At the r²SCAN level, tetragonal Ta2PdSi2 (P4/mbm) (at the lattice parameters of Hf2PdSi2) shows a DOS near E_F (about ±0.2 eV) of 0.599 states/eV per atom.
According to PET-OMat-S (machine-learned potential), cubic MnCr4Al (F-43m) has a lowest zone-center optical phonon frequency (negative if imaginary) of 188.9 cm-1.
At the MACE-MPA-0 (machine-learned potential) level, In2Al4PSb5 (Cm) shows a VRH shear modulus G of 23.59 GPa, an E_Hill of 61.23 GPa, a Poisson's ratio (Voigt–Reuss–Hill average) of 0.298, a Vickers hardness H_V from an empirical formula of 3.562 GPa, a polycrystalline longitudinal elastic wave velocity v_l of 4.270 km/s and a polycrystalline transverse sound velocity of 2.292 km/s.
At the PBEsol level, LiLu2NbO6 (P21/c) shows a lowest zone-center optical phonon frequency (negative if imaginary) of 56.30 cm-1, a relative permittivity ε_r (electronic contribution, averaged over directions) of 4.782 and a zero-frequency electronic refractive index (directional average) of 2.187.
According to SCAN, InAlN2 (P3m1) has a calculated band-gap energy of 1.33 eV. Experiment gives Al0.5In0.5N (alloy, wurtzite, P63mc) an optical gap of 2.56 eV (film, sputtered on sapphire, degenerate n-type 10^20-10^21 cm-3, Burstein-Moss shifted).
According to SCAN+rVV10, tetragonal LaCuOS (P4/nmm) (at the lattice parameters of LaCuOSe) has a CBM effective mass of 0.35 m_0.
At the BLYP level, Na2SiS3 (C2/m) (remark: doubtful: it includes the strain energy of another functional's geometry) shows an E_form of -1.02 eV atom⁻¹.
According to PBEsol, monoclinic VSb3N5 (Cm) has a DOS near E_F (about ±0.2 eV) of 0.278 states/eV per atom.
According to r²SCAN+D3(BJ)-ATM, monoclinic C6HF5O (Cc) (uniaxial [100] strain of -1%) has a calculated smallest valence-to-conduction band gap at the same k-point of 3.328 eV.
At the r²SCAN level, monoclinic La3Cu2Ga2 (C2/m) shows a DOS near E_F (about ±0.2 eV) of 0.758 states/eV per atom.
At the r²SCAN level, rhombohedral K2LiMoO3F3 (R3) shows an E_form of -2.68 eV atom⁻¹.
At the GLLB-SC level, AlGaTeSSe (Pc) (+1.12% shear strain between [100] and [010]) shows a calculated band-gap energy of 3.15 eV.
According to PBEsol, FeCo2Ga3 (P4/mmm) has an E_form of -0.29 eV atom⁻¹.
At the LDA level, hexagonal ScI3 (P63/m) (initial structure: P63/m) shows an average volume per atom of 37.0 Å³/atom.
At the LDA level, monoclinic LiNaBi2Te4 (P2/m) (remark: doubtful: it includes the strain energy of another functional's geometry) shows an E_form of -0.50 eV atom⁻¹.
At the evGW0@PBEsol level, rhombohedral Ba2BiTaO6 (at a pressure of 4 GPa) shows a strong optical absorption onset E_onset at 10 μm⁻¹ of 4.226 eV, a R(589 nm) of 14.80 %, a RI at 589 nm of 2.250, a k at 589 nm of 0.000, a RI at 193 nm of 2.786 and a k at 193 nm of 1.251.
At the r²SCAN+rVV10 level, M-Nb2O5 (I4/mmm) shows an average volume per atom of 14.1 Å³/atom. Measurements on it find a volume of 14.29 Å³/atom (diffraction).
At the vdW-DF-cx level, tetragonal Ni3P2 (P-4m2) (at the lattice parameters of Rh3P2) shows a calculated band-gap energy of 0.00 eV.
At the vdW-DF2 level, tetragonal Ba2CdF6 (I4/mmm) shows a direction-averaged hole mass m_h (harmonic mean) of 4.164 m_0.
At the r²SCAN0 level, C12H12N2Te2 (P-1) shows a calculated smallest valence-to-conduction band gap at the same k-point of 2.998 eV.
At the DD-PBE0 level, cubic double perovskite Pb2ScNbO6 (remark: doubtful: the step to a band edge, which was taken from another method's bands, may not hold here) shows a calculated smallest valence-to-conduction band gap at the same k-point of 3.865 eV. Experiment gives Pb2ScNbO6 (alloy, Pm-3m) a band gap of 3.2 eV (optical absorption edge).
At the MACE-MPA-0 (machine-learned potential) level, Fe4Si3Ge5 (C2) shows an average volume per atom of 15.6 Å³/atom.
According to HSE06, tetragonal VPt3 (I4/mmm) (at the lattice parameters of VAg3) has a DOS near E_F (about ±0.2 eV) of 0.645 states/eV per atom, a spin polarization around the Fermi energy of 54.80 % and a highest spin magnetic moment among all atomic sites of 2.163 Bohr magnetons. Experiment gives unstrained VPt3 (phase not stated) an ordered moment of 1 μB (for V, 1.7 K, atomically ordered).
At the r²SCAN level, Rh6CoNiAl8 (I4/mmm) (+1.5% biaxial strain in the (001) plane) shows a calculated band-gap energy of 0.00 eV.